Li2Pd (P6/mmm): calculated and measured properties

Lattice constant a. Calculations give 4.184 Å with PBEsol. In the lab it is 4.227 Å (diffraction), 4.222 Å (diffraction) and 4.231 Å (powder X-ray diffraction).

Lattice constant c. Calculations give 2.674 Å with PBEsol. Measurements give 2.733 Å (powder X-ray diffraction).

Volume. Calculations give 14.03 Å³/atom with PET-OMat-S (machine-learned potential), 13.64 Å³/atom with PET-MAD-S 1.6 (machine-learned potential), 13.52 Å³/atom with PBEsol, 14.12 Å³/atom with PBE, 13.82 Å³/atom with r²SCAN and 13.65 Å³/atom with r²SCAN+rVV10. Measurements give 14.02 Å³/atom (diffraction) and 14.09 Å³/atom (diffraction).